DFT (PBEsol) gives NbW4MoC6 in P-6m2, no. 187 a ΔHf of -0.24 eV per atom.
DFT-LDA predicts that Cr3N in P-6m2, no. 187 (with the lattice vectors of Co3N) has a near-Fermi-level density of states (DOS, window half-width ≈ 0.2 eV) of 1.252 states/eV per atom and a mean Fermi speed of 2.237 10⁵ m/s.
DFT-LDA gives BaAl in Pm-3m, no. 221 (with the lattice vectors of BaMg) a near-Fermi-level density of states (DOS, window half-width ≈ 0.2 eV) of 0.946 states/eV per atom and a mean Fermi speed of 4.323 10⁵ m/s.
HSE06 hybrid DFT predicts that MgInBr2Cl in P4/mmm, no. 123 (ε_[110] = +2%, uniaxial) has a cell length a of 5.404 angstrom, a c of 4.869 angstrom, a density ρ of 3.907 g cm⁻³, an average nearest-neighbor distance ⟨dNN⟩ of 2.782 angstrom, a shortest Cl–neighbor distance in the first coordination shell of 2.434 angstrom and a distance from Cl to its farthest first-shell neighbor of 2.434 angstrom.
LAK predicts that zinc-blende mercury telluride (+1.2% biaxial strain parallel to (001)) has a theoretical bandgap energy of 0.00 eV. As measured, unstrained HgTe (F-43m) has a band gap of 0.0 eV (300 K).
RS-DDH predicts that Rb2ZrF6 (rubidium hexafluorozirconate) in Fm-3m, no. 225 has a theoretical Eg^dir of 12.24 eV.
r2SCAN meta-GGA predicts that Fr2Na3Br5 in C2/m, no. 12 has a ΔHf of -1.93 eV per atom.
DFT (PBEsol) predicts that NaH3N3C3O3Cl in R3m, no. 160 has an εs of 4.3.
PET-OMAD-S (machine-learned potential) gives YCuHfS4 in Imma, no. 74 (remark: without LO-TO splitting) an ω_max(Γ) of 352 cm^-1.
MACE-MPA-0 (machine-learned potential) predicts that ordered InP0.4Sb0.6 in I-4m2, no. 119 has a volume per atom of 32.0 A^3/atom.
SCAN predicts that InGaAlAs3 in Cm, no. 8 (remark: doubtful: it includes the strain energy of another functional's geometry) has a ΔHf of -0.42 eV per atom.
PET-OMat-S (machine-learned potential) gives TiVRu2Si4 in P4/mmm, no. 123 a modulus of rigidity (Hill average) of 45.04 GPa, a VRH Young's modulus of 124.8 GPa, an elastic stiffness coefficient c11 of 249.8 GPa, an elastic stiffness coefficient c12 of 140.8 GPa, an elastic stiffness coefficient c13 of 152.9 GPa and an elastic stiffness coefficient c33 of 239.2 GPa.
PET-OMat-S+D3(BJ) (machine-learned potential) predicts that ScSb3SeTe5 in Pm, no. 6 has a volume per atom of 30.3 A^3/atom.
r2SCAN meta-GGA gives MgRh5 in R32 (at 12 GPa) a softest optical mode frequency at q = 0 (negative if unstable) of 127.4 cm^-1.
r2SCAN meta-GGA gives PbMg4SeTe4 in I4/mmm, no. 139 an average electron effective mass of 0.29 m_0.
r2SCAN meta-GGA gives RhSc2AlS6 in R-3 an orientationally averaged effective hole mass (harmonic average) of 0.787 m_0, a largest normal-mode wavenumber at the simulation cell's Brillouin-zone center of 357.4 cm^-1 and an energy of mixing ΔE_mix (reference states: RhAl3S6 and RhSc3S6, both in space group R-3) of 37.09 meV atom⁻¹.
PET-OMat-S (machine-learned potential) gives BaAgP in I41md, no. 109 a volume per atom of 26.6 A^3/atom. In experiments on BaAgP (P63/mmc), the volume is 25.76 Å³/atom (diffraction).
HISS predicts that HfTi2Au in P4/mmm, no. 123 has a theoretical bandgap energy of 0.00 eV.
HSE06 hybrid DFT predicts that TaPd3 in Pmmn, no. 59 has a near-Fermi-level density of states (DOS, window half-width ≈ 0.2 eV) of 0.378 states/eV per atom, a modulus of rigidity (Hill average) of 76.99 GPa, a VRH Young's modulus of 207.3 GPa, a ν_VRH of 0.346, a polycrystalline P-wave velocity of 4.891 km/s and a transverse sound velocity vt of the polycrystalline aggregate of 2.370 km/s.
r2SCAN meta-GGA predicts that BaSrPt2O6 in Amm2, no. 38 (with the lattice vectors of BaCaPt2O6) has a softest optical mode frequency at q = 0 (negative if unstable) of 92.33 cm^-1.
r2SCAN meta-GGA predicts that ScSnTe in P4/nmm (at 4 GPa) has a near-Fermi-level density of states (DOS, window half-width ≈ 0.2 eV) of 0.443 states/eV per atom.
WC predicts that SrMgAl3 in I-4m2, no. 119 has a near-Fermi-level density of states (DOS, window half-width ≈ 0.2 eV) of 0.276 states/eV per atom.
SCAN+rVV10 predicts that AlNbO4 (aluminum niobate) in Cmmm, no. 65 (ε_[100] = +1.5%, uniaxial) has a volume per atom of 10.3 A^3/atom.
r2SCAN meta-GGA gives YAgTe2 in P-3m1, no. 164 an orientationally averaged effective hole mass (harmonic average) of 0.258 m_0.